Compound & Space group & Functional & Result & experiment \\
\hline
SrMn2C2 & I4/mmm & r2SCAN & largest spin moment within a sphere 1.96 μB & - \\
Ba4FeRe2O12 & C2/m & r2SCAN+U & largest spin moment within a sphere 3.50 μB & - \\
Nb6Co16Si7 G phase & - & r2SCAN & largest spin moment within a sphere 1.23 μB; best other order less best altermagnet -49 meV per magnetic atom & - \\
Bi4CoS7 & C2/m & r2SCAN & largest spin moment within a sphere 2.46 μB & - \\
Mg2CrRh3 & Cmmm & r2SCAN & largest spin moment within a sphere 2.57 μB & - \\
Sc6AgAl3 & P21/m & r2SCAN & largest spin moment within a sphere 0.30 μB & - \\
TiV2Ni & P4mm & r2SCAN & largest spin moment within a sphere 1.12 μB & - \\
Y2FeGaC & P4/mmm & r2SCAN & largest spin moment within a sphere 2.15 μB & - \\
NbMnP & Pnma & r2SCAN & largest spin moment within a sphere 2.48 μB; mean spin splitting in the top 1 eV of filled states 0.088 eV; mean spin splitting in the bottom 1 eV of empty states 0.067 eV; largest spin polarisation of a current 11 % & ordered moment = 1.2 μB (orthorhombic Pnma, for Mn, earlier magnetic structure determination) \\
LuCrO2 & P2/c & r2SCAN+U & largest spin moment within a sphere 3.11 μB & - \\
Rb2Pu2HfS6 & C2/m & r2SCAN+rVV10 & largest spin moment within a sphere 4.70 μB & - \\
FeNpO4 & P21/c & r2SCAN+U & largest spin moment within a sphere 3.46 μB; mean spin splitting in the top 1 eV of filled states 0.029 eV; mean spin splitting in the bottom 1 eV of empty states 0.025 eV; best other order less best altermagnet 8.9 meV per magnetic atom & - \\
K2PbNpS4 & P2/m & r2SCAN+rVV10 & largest spin moment within a sphere 2.96 μB & - \\
TlGdS2 & R-3m & r2SCAN+rVV10 & largest spin moment within a sphere 6.97 μB & - \\
Li2NpS3 & C2/m & r2SCAN & largest spin moment within a sphere 2.91 μB & - \\
BaRhF6 & Fm-3m & r2SCAN & largest spin moment within a sphere 0.59 μB & - \\
BaCo2Ga3 & Cmcm & r2SCAN & largest spin moment within a sphere 1.54 μB; best other order less best altermagnet -272 meV per magnetic atom & - \\
WCrB2 & I41md & r2SCAN & largest spin moment within a sphere 1.11 μB & - \\
Rb2WCl6 & C2/m & r2SCAN+U+rVV10 & largest spin moment within a sphere 1.26 μB & - \\
MnSn3Br8 & R-3m & r2SCAN+U+rVV10 & largest spin moment within a sphere 4.58 μB & - \\
Cd5MnBr12 & C2/m & r2SCAN+U+rVV10 & largest spin moment within a sphere 4.57 μB & - \\
Li2Sr2UTe5 & C2/m & r2SCAN+rVV10 & largest spin moment within a sphere 2.21 μB & - \\
CsFe2P5O16 & Pc & r2SCAN+U & largest spin moment within a sphere 4.05 μB; mean spin splitting in the top 1 eV of filled states 0.011 eV; mean spin splitting in the bottom 1 eV of empty states 0.00 eV; best other order less best altermagnet 1.5 meV per magnetic atom & - \\
FeCu3Al6 & P3m1 & r2SCAN & largest spin moment within a sphere 1.16 μB & - \\
cubic rubidium nickel fluoride & Pm-3m & r2SCAN+U & largest spin moment within a sphere 1.75 μB & - \\
CsAuNpTe3 & Cmcm & r2SCAN+rVV10 & largest spin moment within a sphere 3.36 μB; best other order less best altermagnet -5.6 meV per magnetic atom & - \\
Hf2TiAgN & P4/mmm & r2SCAN & largest spin moment within a sphere 0.42 μB & - \\
FeNi2Al4 & R-3m & r2SCAN & largest spin moment within a sphere 1.87 μB & - \\
Rb2ZnMnF6 & Fm-3m & r2SCAN+U & largest spin moment within a sphere 4.27 μB & - \\
Ca2FeTeO6 & P-1 & r2SCAN+U & largest spin moment within a sphere 3.40 μB & - \\
Ba6Nb5S17 & P1 & r2SCAN+rVV10 & largest spin moment within a sphere 0.19 μB & - \\
Sr3CeNp2N6 & C2/m & r2SCAN & largest spin moment within a sphere 2.64 μB & - \\